DFT results

Q: What does rVV10 give for Li2PbGeS4 (space group I-42m)?
A: The volume is 21 Å³ per atom.

Task: estimate the RPBE result for Zr3Al (space group Pm-3m).
Answer: net moment 0.0 μB per atom

Task: estimate the PBE+D3 result for CoB (space group Pnma).
Answer: spin moment of Co 0.00 μB

Task: estimate the optB88-vdW result for molybdenum diiodide (space group Cmce).
Answer: volume 35 Å³ per atom
Experimentally, MoI2 (Cmce) has a volume of 34.64 Å³/atom (diffraction).